Simulation summary

Tl2P2S6 (space group Immm) | r2SCAN meta-GGA | rms displacement of Tl along the a axis at 298 K: 0.245 Å | square root of the b-axis mean-square displacement of Tl at 298 K: 0.194 Å | rms displacement of Tl along c at 298 K: 0.214 Å | rms displacement of P along the a axis at 298 K: 0.143 Å | square root of the b-axis mean-square displacement of P at 298 K: 0.147 Å | rms displacement of P along c at 298 K: 0.122 Å
ordered InAs₀.₈₇₅P₀.₁₂₅ (space group F4̄3m), free holes | HSE06+SOC | Seebeck coefficient α for a doping density of 1e+18/cm³ at 300 K: 440 μV K⁻¹ | Seebeck coefficient α for a doping density of 1e+19/cm³ at 300 K: 248 μV K⁻¹ | Seebeck coefficient α for a doping density of 1e+20/cm³ at 300 K: 98 μV K⁻¹ | Seebeck coefficient α for a doping density of 1e+21/cm³ at 300 K: 39 μV K⁻¹
YMn₃(BO₃)₄ (space group R3) | r2SCAN+U (remark: without LO-TO splitting) | top zone-centre optical mode: 1357 cm^-1
SrMg₅Bi₄ intermetallic (space group P3̄m1) | r2SCAN and r2SCAN+rVV10 | static εr: 22.5
calcium silver oxide CaAg₂O₄ (space group I4₁/a), T = 600 K | r2SCAN meta-GGA | median mean free path of heat carriers: 22 nm | thermal-conductivity-weighted median phonon group velocity: 2.9 km s⁻¹ | κ-weighted median phonon relaxation time: 7.5 ps
calcium nickel manganese oxide Ca₂NiMnO₆ (space group P312), T = 300 K | r2SCAN+U | median speed of the phonons responsible for heat conduction along the easiest heat-flow direction: 5.9 km s⁻¹ | median lifetime of heat-carrying phonons along the direction of highest thermal conductivity: 7.9 ps
SrZnB₂O₅ (space group C2) | r2SCAN meta-GGA | optical dielectric constant: 2.88 | ε_ion: 4.97 | refractive index: 1.70 | double refraction: 0.115 | reflectance in the transparent region below the gap: 0.067 | electronic dipole polarizability: 9.78 Å³ per formula unit
Tl₂TiGe₃O₉ (space group P6₃/m) | r2SCAN meta-GGA | frequency of the most intense IR-active phonon: 753 cm^-1 | intensity of the strongest IR band: 3489 km/mol | sum of IR intensities: 14933 km/mol | largest ωLO among the polar modes: 892 cm^-1
rhombohedral ZnIn₂S₄ | HSE06 hybrid DFT | optical dielectric constant: 6.20 | refractive index: 2.49 | double refraction: 0.056 | reflectance in the transparent region below the gap: 0.182 | electronic dipole polarizability: 24.1 Å³ per formula unit [experiment: refractive index 2.5 (single crystal, at 480 nm, interference fringes at 10 micrometre wavelength); ZnIn2S4 (layered): electronic permittivity 6 (in the basal plane, 300 K, infrared)]
B-V2O5 (space group C2/c), O 1s core level | HSE06 hybrid DFT | EB measured from E_VBM: 526.55 eV
orthorhombic Ni₃(AsO₄)₂, T = 300 K | r2SCAN+U | frequency at which the normalised accumulated lattice thermal conductivity reaches 50%: 77 cm^-1 | frequency at which the normalised accumulated lattice thermal conductivity reaches 90%: 158 cm^-1
CdGa2SnAs4 (space group I-42m), electrons | r2SCAN+SOC (remark: The undoped crystal's own electrons and holes change the coefficient by 10 μV/K or more up to 10¹⁸ per cm³ at 600 K and up to 10¹⁸ at 900 K, and the second set's often at heavier doping and lower temperature too. Those values hang on the gap, and on giving electrons and holes the same relaxation time. r2SCAN usually makes a gap too narrow. HSE06 gives these bands a gap of 0.57 eV) | Seebeck coefficient α for a doping density of 1e+18/cm³ at 900 K: -124 μV K⁻¹ | Seebeck coefficient α for a doping density of 1e+19/cm³ at 900 K: -111 μV K⁻¹
La13Gd3O24 (space group C2) | r2SCAN and HSE06 | frequency of the most intense IR-active phonon: 295 cm^-1 | intensity of the strongest IR band: 4781 km/mol | sum of IR intensities: 36134 km/mol | largest ωLO among the polar modes: 561 cm^-1
Pb2CoTeO6 (space group P-1) | r2SCAN+U (remark: has imaginary modes; without LO-TO splitting) | top zone-centre optical mode: 703 cm^-1
HoHO (space group F4̄3m), T = 300 K | r2SCAN meta-GGA | lattice thermal conductivity κL: 36 W m-1 K-1 | isotopically pure lattice thermal conductivity: 36 W m-1 K-1 | lattice thermal conductivity including grain-boundary scattering (100 nm grains): 17 W m-1 K-1 | phononic thermal diffusivity: 17 mm²/s | CV: 2.13 MJ/(m³ K) | heat-capacity-weighted anharmonic linewidth-to-frequency ratio in percent: 0.91
Y4ZnS3 (space group I4/mmm) | r2SCAN meta-GGA | total e–ph coupling constant: 0.18 | partial λ of the lowest three phonon branches relative to λ_tot: 14 % | critical temperature for superconductivity: 0.00 K | superconducting Tc from anisotropic theory: 0.00 K | phonon-enhanced Sommerfeld coefficient: 6.6 mJ/(K² mol of formula units) | D(EF) including both spins: 0.29 per eV per atom
PON (space group I212121), electrons | r2SCAN+SOC | Seebeck coefficient α for a doping density of 1e+18/cm³ at 600 K: -621 μV K⁻¹ | Seebeck coefficient α for a doping density of 1e+19/cm³ at 600 K: -425 μV K⁻¹ | Seebeck coefficient α for a doping density of 1e+20/cm³ at 600 K: -244 μV K⁻¹ | Seebeck coefficient α for a doping density of 1e+21/cm³ at 600 K: -106 μV K⁻¹
sodium niobium oxide NaNb₃O₈ (space group Ibam) | r2SCAN meta-GGA (remark: without LO-TO splitting) | top zone-centre optical mode: 863 cm^-1
ordered Mg₀.₅Zn₀.₅Se (space group Pna2₁), T = 300 K | r2SCAN+rVV10 | a-axis lattice thermal conductivity of a single 100 nm grain: 4.8 W m-1 K-1 | phonon thermal conductivity in the b direction inside one 100 nm grain: 5.0 W m-1 K-1 | grain-interior phonon thermal conductivity parallel to c at 100 nm grain size: 5.4 W m-1 K-1
potassium calcium bromide KCaBr₃ (space group Pnma), T = 300 K | r2SCAN+rVV10 | lattice thermal conductivity κL: 0.66 W m-1 K-1 | isotopically pure lattice thermal conductivity: 0.66 W m-1 K-1 | lattice thermal conductivity including grain-boundary scattering (100 nm grains): 0.61 W m-1 K-1 | phononic thermal diffusivity: 0.53 mm²/s | CV: 1.24 MJ/(m³ K) | heat-capacity-weighted anharmonic linewidth-to-frequency ratio in percent: 6.9
ErMgSn intermetallic (space group I4/mmm) | r2SCAN meta-GGA | energy of the highest-frequency phonon mode: 37 meV
Sr₄SbPO (space group I4mm) | r2SCAN+rVV10 and r2SCAN (remark: signs depend on the cell's orientation) | d15: -2.3 pC/N | d31: -2.6 pC/N | d33: 9.3 pC/N
Ag3Sn2Si3P6 (space group I-43m), P 2p core level, reference: CoP, in space group 62 | r2SCAN meta-GGA | EB measured from E_VBM: 129.09 eV | shift in binding energy: -0.41 eV | initial-state contribution to the core-level shift: -0.69 eV | relaxation contribution to the binding energy shift: 0.28 eV
strontium titanium iridium oxide Sr₂TiIrO₆ (space group C2/m), T = 600 K | r2SCAN meta-GGA (remark: metallic, and in good metals electrons carry most of the heat; the lattice part leaves out scattering by electrons, so may be too high) | lattice thermal conductivity (κl) along [100]: 2.3 W m-1 K-1 | lattice contribution to the b-axis thermal conductivity: 2.4 W m-1 K-1 | lattice thermal conductivity along [001]: 2.4 W m-1 K-1